DFT results

Formula; Symmetry; Case; Method; Calculated direct band gap [eV]; measured
scheelite-type NaO4I; I41/a; -1.5% biaxial strain in the (001) plane; PBE; 1.902; -
monoclinic Al3BN4; Pm; -; PBE0; 6.415; -
LaCo3B4O12; R32; +3% biaxial strain in the (0001) plane, other dimensions held; LAK; 1.833; -
trigonal gallium aluminum phosphide Ga5AlP6; P3m1; +4.5% shear strain between [0001] and [1-100]; GLLB-SC; 2.557; -
rhombohedral calcium titanium trioxide (CaTiO3); R3m; -; GW (G₀W₀@PBE); 4.744; CaTiO3 (orthorhombic perovskite, Pnma): smallest direct gap 3.5 eV (Gamma-Gamma, approximate)
orthorhombic silicon(IV) oxide (SiO2); Cmce; -; HSE06@PBE; 7.195; SiO2 (P42/mnm): optical gap 8.75 eV (single crystal, 290 K, optical absorption threshold)
orthorhombic SnGeS3Se; Ima2; +3% biaxial strain in the (001) plane, other dimensions held; r2SCAN; 0.468; -
trigonal In3GaTe2S2; P3m1; -0.75% biaxial strain in the (0001) plane; PBE0@PBE; 1.798; -